CsK3Mg4F12 (space group Cmcm, No. 63); HSE06; computed E_gap 8.48 eV
MgBe2Te3 (space group Cmc21, No. 36); QSGW; computed E_gap 4.10 eV
Cs4PtSn9 (space group I4mm, No. 107); r2SCAN+rVV10; computed E_gap 1.71 eV
TaNi2Te3 (space group P21/m); PBEsol; computed E_gap 0.00 eV
BiSb3Te6 (space group R-3m); HSE06; computed E_gap 0.52 eV [measured: BiSb3Te6 (alloy, R-3m): band gap = 0.17 eV (FTIR absorption edge)]
Ti6AlC4 (space group Cmcm, No. 63); r2SCAN; computed E_gap 0.00 eV
K12SiTe3F10 (space group R-3m, No. 166); HSE06; computed E_gap 3.40 eV
Cu2CdSiTe2Se2 (space group Fmm2, No. 42); HSE06; computed E_gap 1.18 eV
Ta8C7 (space group Fm-3m, No. 225); r2SCAN; computed E_gap 0.00 eV
SbAs3O9 (space group P21/c, No. 14); HSEsol; computed E_gap 4.26 eV
half-Heusler MgNiSb (space group F-43m); HSEsol; computed E_gap 0.00 eV
HgBeTe2 (space group I-42d, No. 122); DD-r2SCANH with spin-orbit coupling; computed E_gap 1.70 eV